Calculated properties

| Crystal | Symmetry | System | Functional | Volume [Å³/atom] | expt. |
|---|---|---|---|---|---|
| H12CrP4Cl2I | C2/m | - | PET-OMat-S (machine-learned potential) | 19.9 | - |
| WCrSi4 | Cmmm | -1.6% biaxial strain in the (001) plane | PET-OMAD-S (machine-learned potential) | 12.3 | - |
| Rb2SiF6 | Fm-3m | - | DFT (PBEsol) | 16.5 | - |
| Mg2SSe | R3m | - | MACE-MPA-0 (machine-learned potential) | 25.2 | - |
| NiCu6Al | R-3m | - | SevenNet-l3i5 (machine-learned potential) | 12.0 | - |
| Nb4BPTe2 | P-3m1 | +0.75% biaxial strain in the (0001) plane | DFT (PBE) | 18.2 | - |
| Hf4CN3 | C2/m | started as C2/m (form 1) | DFT (PBEsol) | 11.6 | - |
| Li2TaNbO6 | R-3 | +2.4% biaxial strain in the (0001) plane | MACE-MPA-0 (machine-learned potential) | 11.4 | - |
| rock-salt BaS | Fm-3m | +1% uniaxial strain along [110] | DFT (PBEsol) | 32.1 | unstrained BaS (Fm-3m): volume = 32.58 Å³/atom (diffraction) |
| TiAl | P-6m2 | - | DFT (PBE) | 16.7 | - |
| GaAl2P3 | Cm | - | DFT (PBE) | 20.9 | - |
| vacancy-ordered double perovskite Cs2WCl6 | - | - | DFT (PBEsol) | 28.8 | volume = 29.87 Å³/atom (293 K, diffraction) |
| IrCoSi2 | P2_1 | - | DFT (PBE) | 12.3 | - |
| NbPO5 | P4/nmm | -2% biaxial strain in the (001) plane | PET-OMat-S (machine-learned potential) | 12.6 | unstrained NbPO5 (P4/n): volume = 11.97 Å³/atom (diffraction) |
| PbHgSSe | Pmm2 | at 6 GPa | DFT (PBEsol) | 22.5 | - |
| VO2 | P3_121 | - | DFT (PBE) | 18.7 | VO2 (P21/c): volume = 9.79 Å³/atom (diffraction) |
| ZnTe | R3m | - | PBE+D4 | 28.6 | ZnTe (F-43m): volume = 28.22 Å³/atom (diffraction) |
| TaNb6N7 | P-6m2 | +2.4% biaxial strain in the (0001) plane | DFT (PBE) | 11.4 | - |
| VOCl | Pmmn | -1.6% biaxial strain in the (001) plane | rev-vdW-DF2 | 16.0 | unstrained VOCl (Pmmn): volume = 16.44 Å³/atom (diffraction) |
| HfMn3Fe3Ge6 | P2 | +2% uniaxial strain along [100] | PET-OMat-S (machine-learned potential) | 14.1 | - |
| Ti | Fm-3m | - | revPBE | 17.7 | Ti (P63/mmc): volume = 17.66 Å³/atom (diffraction) |
| TaMoSSe3 | P3m1 | +1% biaxial strain in the (0001) plane | PBE+D3(BJ) | 20.2 | - |
| BaHfS3 | P4mm | - | DFT (PBEsol) | 24.1 | - |
| SnReS2Te2 | P3m1 | - | rev-vdW-DF2 | 23.2 | - |
| ZrTi2V2N5 | Immm | -0.5% biaxial strain in the (001) plane | DFT (PBE) | 9.8 | - |
| MnFeTi2O6 | R3 | at 3 GPa | DFT (PBEsol) | 10.0 | - |
| GaAlN2 | Cm | - | DFT-LDA | 10.7 | - |
| TaNb3P4 | Pmm2 | - | PET-OMAD-S (machine-learned potential) | 15.5 | - |
| TeSe2 | P4_32_12 | - | DFT (PBE) | 32.2 | - |
| Ba3SnTi2O9 | P4/mmm | at 4 GPa | DFT (PBE) | 13.2 | - |
| Au3Ag2Sn | C2/m | -1% biaxial strain in the (001) plane | PET-MAD-S 1.6 (machine-learned potential) | 18.5 | - |
| Mo2Co | Fm-3m | at 8 GPa | rev-vdW-DF2 | 15.0 | - |